Computed values

At the r2SCAN level, BaRhSO6 [P312] (+1.5% shear strain between [0001] and [11-20]) shows an average nearest-neighbor distance ⟨dNN⟩ of 1.813 Å, a shortest bond length from Ba to its first coordination sphere of 2.629 Å and a longest center-to-vertex distance in the Ba coordination polyhedron of 2.673 Å. According to PBEsol, cubic O₃SrTi (+1.2% biaxial strain parallel to (111)) has a computed band-gap energy of 1.8 eV. Experiment gives unstrained O3SrTi (perovskite, Pm-3m) a band gap of 3.3 eV. According to HSE06, monoclinic H₂LuO₂S₂Y [Pm] (+1.2% biaxial strain parallel to (001)) has a computed band-gap energy of 3.8 eV. At the r2SCAN level, monoclinic Ta₇W [C2/m] shows a shortest bond length from W to its first coordination sphere of 2.785 Å and a longest center-to-vertex distance in the W coordination polyhedron of 2.825 Å. According to HSE06, tetragonal GeSeTi [P4/nmm] (+1% strain along [100], no Poisson relaxation) has a computed band-gap energy of 0.0 eV. According to HSE06, tetragonal Ta₄V₅ [I4/mmm] (lattice parameters set to Ta₄Nb₅ values) has a computed band-gap energy of 0.0 eV. According to r2SCAN, monoclinic CrV₁₀ [C2/m] has a Debye temperature from elastic constants of 299.3 K. At the MS2 level, tetragonal Au [I4/mmm] shows an average volume per atom of 17 Å3/atom. In the lab, Au (Fm-3m) shows a volume of 16.88 Å³/atom (293 K, diffraction). At the r2SCAN level, Fe3Al [I4/mmm] (-3% biaxial strain in the (001) plane, other dimensions held) shows a density of states within about 0.2 eV of the Fermi energy of 0.753 states/eV per atom, a spin polarization ratio near the Fermi energy of -47.60 % and a maximum site-projected spin moment of 2.458 Bohr magnetons. As measured, unstrained Fe3Al (D03, Fm-3m) has an ordered moment of 1.46 μB (for Fe, Fe1 site). At the r2SCAN level, rhombohedral ordered Cd₀.₆Mg₀.₄Se₀.₈Te₀.₂ [R3m] shows a stiffness matrix element C13 of 32.31 GPa, a stiffness matrix element C33 of 77.98 GPa, a stiffness matrix element C44 of 13.36 GPa, a Poisson's ratio (Voigt–Reuss–Hill average) of 0.352, a longitudinal sound velocity vl (polycrystalline) of 3.801 km/s and a shear sound speed (polycrystalline) of 1.817 km/s. At the r2SCAN level, tetragonal Fe₅Ir₄ [I4/mmm] ([110]–[001] shear strain: +1.2%) (remark: not the ground state) shows a density of states within about 0.2 eV of the Fermi energy of 0.911 states/eV per atom, a spin polarization ratio near the Fermi energy of -6.10 % and a maximum site-projected spin moment of 2.840 Bohr magnetons. At the SOGGA level, Li2Sn3GeTe6 [C2/m] (remark: doubtful: it includes the strain energy of another functional's geometry) shows a formation energy per atom of -0.4 eV/atom. According to r2SCAN, Ti5WC2 [Pm] (remark: doubtful: it includes the strain energy of another functional's geometry) has a formation energy per atom of -0.5 eV/atom. According to PBEsol, tetragonal AgInTe₂ [I4̄2d] (under 4 GPa) (remark: doubtful: the gap is so narrow that the bands may be inverted) has a harmonic average of the effective mass of holes over crystal directions of 0.076 mₑ. According to EAM (force field), hexagonal Al₃PtTi₂ [P6₃/mmc] (+2% biaxial strain parallel to (0001)) has an average volume per atom of 17 Å3/atom. According to r2SCAN, orthorhombic Ga₃Sn₅ [Pmmm] (remark: doubtful) has a density of states within about 0.2 eV of the Fermi energy of 0.424 states/eV per atom. At the PBEsol level, orthorhombic FePd₂Se₂ [Ibam] (under uniaxial strain of -1.6% in the [010] direction) shows a longest center-to-vertex distance in the Fe coordination polyhedron of 2.802 Å and a mean lateral strain ε_lat of 0.513 %. According to HISS, orthorhombic CuIrN₄ [Cmmm] has an average volume per atom of 10 Å3/atom. According to LDA, tetragonal Mo₆NbRu [P4/mmm] has a density of states within about 0.2 eV of the Fermi energy of 0.911 states/eV per atom. According to HSE06, rhombohedral Al₅B₂P₇ [R3m] (under 2 GPa) has a computed Eg (direct) of 2.056 eV. According to optB88-vdW, γ-O₂Te ([010]–[100] shear strain: +4.5%) has an electron band mass of 0.72 mₑ. At the HSE06 level, MgAsP [C222] (+2.25% shear strain between [001] and [010]) shows a computed band-gap energy of 1.8 eV. At the PBEsol level, orthorhombic IrMnRhV [Pmmm] (+4.5% biaxial strain parallel to (001)) (remark: doubtful) shows an a-axis lattice constant of 3.786 Å, a cell length b of 3.938 Å, a unit-cell parameter c of 3.614 Å, a calculated density of 12.36 g/cm^3, an average nearest-neighbor distance ⟨dNN⟩ of 2.617 Å and a shortest bond length from Mn to its first coordination sphere of 2.617 Å. At the r2SCAN level, monoclinic Fe₉Mn₃NiPd₂ [Cm] (lattice parameters set to Mn₃Fe₉Co₂Ni values) shows a density of states within about 0.4 eV of the Fermi energy of 0.747 states/eV per atom, a spin polarization ratio near the Fermi energy of -58.34 % and a maximum site-projected spin moment of 3.536 Bohr magnetons.